Cl(O) (next to 1 Fe and 2 Sb) in iron antimonate (FeSbO4) (Cmmm, no. 65) (substituted fraction x = 1/16) was studied in GGA-PBEsol, where its theoretical ε(lowest unoccupied) − ε(highest occupied) equals 0.000 eV.
As measured, Sb2SeTe2 (R-3m) has a band gap of 0.34 eV (296 K, optical transmission). Sb2SeTe2 (R3m) was studied in LDA, where its theoretical widest band gap in the vicinity of the Fermi level equals 0.232 eV and its theoretical ε(lowest unoccupied) − ε(highest occupied) equals 0.232 eV.
Within HSE, the CaMgTe2 (11-20) surface (P3m1, no. 156) (film thickness 9.5 Å) is found to have an E_vac − E_VBM of 6.0 eV.
Y3CdAlS7 (P6_3, no. 173) was studied in PET-MAD-S 1.6 (machine-learned potential), where its ΔH_f equals -1.9 eV/atom.
the PtCuAl4 (100) surface (I422, no. 97) (film thickness 6.1 Å) was studied in GGA-PBE, where its ⟨d_NN⟩ equals 2.509 Å, its slab thickness d between the centres of the outermost atoms equals 4.870 Å and its minimum interatomic distance equals 2.491 Å.
the Pb5Se3Te2 (110) surface (C2/m, no. 12) (film thickness 8.3 Å) was studied in HSE06@PBE, where its electron affinity (EA) equals 3.6 eV.
Se(Te) (next to 3 W) in WMoTe4 (P-6m2, no. 187) (substituted fraction x = 1/16) was studied in GGA-PBE (remark: doubtful: it includes the strain energy of another functional's geometry), where its energy of substitution equals -0.6 eV.
the Sc2VN3 (10-10) surface (P-3m1, no. 164) (film thickness 7.9 Å) was studied in GGA-PBE, where its density of states within about 0.2 eV of the Fermi energy equals 0.446 states/eV per atom.
A two-dimensional crystal of 3R-molybdenum diselenide (2-layer stack) was studied in PBE+D3(BJ), where its cleavage energy E_cl equals 0.6 J/m^2.
TaNbC2 (R-3m, no. 166) was studied in GGA-PBE, where its a-axis length equals 3.169 Å and its unit cell dimension c equals 31.04 Å.
Within r²SCAN+SOC, Bi substituting for Mo (site 1 of 2) in MoN (P63/mmc) (1 in 16) (remark: doubtful: it includes the strain energy of another functional's geometry) is found to have an energy of substitution of 6.9 eV.
The (001) surface of YNbO4 (P2/c) (10.6 Å film) was studied in GGA-PBE, where its E_vac − E_VBM equals 7.2 eV.
In2Ga4P2SbAs3 (P1, no. 1) was studied in PET-OMAD-S (machine-learned potential), where its bulk modulus K equals 61 GPa.
Within PBE+D3(BJ), V(N) (q = 0) (next to 1 Al and 3 Ga) in GaAl3N3P (P3m1, no. 156) (32-atom supercell, referenced to the pure elements) (remark: doubtful: it includes the strain energy of another functional's geometry) is found to have a formation enthalpy of 2.9 eV.
Within LDA, the CaBi2 (001) surface (Cmcm, no. 63) (film thickness 6.8 Å) (remark: doubtful: it includes the strain energy of another functional's geometry) is found to have a surface energy γ of 0.8 J/m^2.
When CoSbS (Pmn21) is measured, the volume is 17.15 Å³/atom (diffraction). Within GGA-PBE, costibite cobalt antimony sulfide is found to have an average volume per atom of 17 Å^3/atom.